Calculated properties

Ru5Rh3Pt2 (space group P3m1)
functional: PET-OMat-S (machine-learned potential)
bulk modulus B: 263 GPa

Ti8NbWN10 (space group Cmmm)
functional: PET-OMAD-S (machine-learned potential)
Debye temperature from elastic wave velocities: 725.5 K

hexagonal TeO₃ (space group P6₃22), niobium atom occupying a tellurium lattice site, 1 out of 12
functional: HSE06 hybrid DFT
remark: doubtful: the cells may be in different spin or electronic states, so their differences needn't come from the stated change
calculated largest gap near EF: 1.476 eV
calculated energy gap between occupied and unoccupied states: 0.304 eV
observed: undoped TeO3 (R-3c): optical gap 3.1 eV (at an unstated temperature, by diffuse reflectance)

orthorhombic Pd₄Te (010) surface (space group Fdd2), t_film = 9.9 Å
functional: TM
work function Φ: 4.6 eV

orthorhombic AgAl (001) surface (space group Pmmn), t_film = 9.4 Å
functional: PET-OMat-S (machine-learned potential)
surface formation energy: 1.1 J/m²

monoclinic ordered Ru₂Si₀.₂₅Ge₀.₇₅ (space group Pm)
functional: PET-OMat-S (machine-learned potential)
polycrystalline transverse sound velocity: 2.946 km/s
Debye temperature from elastic wave velocities: 409.5 K

Pd5AuAl6 (space group P2/m), (001) surface, 13.0 Å film
functional: DFT (PBEsol)
density of states N(E) averaged over approximately EF ± 0.2 eV: 0.324 states/eV per atom

orthorhombic Ba₄Zn₃Ge (space group Pmm2), neutral antisite zinc on the germanium sublattice, cell size N_atoms = 32
functional: HSE06 hybrid DFT
density of states N(E) averaged over approximately EF ± 0.4 eV: 0.737 states/eV per atom

rhombohedral MgAg₃Ga₃ (space group R3̄), neutral native magnesium interstitial, 28 atoms per supercell, pure elements as reference
functional: DFT-LDA
remark: doubtful: it includes the strain energy of another functional's geometry
formation energy: -0.6 eV

Ni5O8 (space group C2/m), neutral Ni vacancy (site 3 of 3), 26-atom cell
functional: PBE0
remark: not the ground state
calculated largest gap near EF: 1.780 eV
calculated energy gap between occupied and unoccupied states: 1.780 eV
net magnetic moment of the simulation cell (spin only): 4 μ_B
largest atomic spin magnetic moment: 1.679 μ_B

triclinic Ca₄GeTe₃S₂ (space group P1)
functional: DFT-LDA
hole effective mass mh* harmonically averaged over directions: 0.584 m_0
excess enthalpy over a mechanical mixture of I4 Ca₄GeS₅ and I4 Ca₄GeTe₅: 57.75 meV per atom

rhombohedral CeC₃O₆H₃ (space group R3m), neutral native carbon interstitial, 26 atoms per supercell, pure elements as reference
functional: MACE-MPA-0 (machine-learned potential)
formation energy: 2.4 eV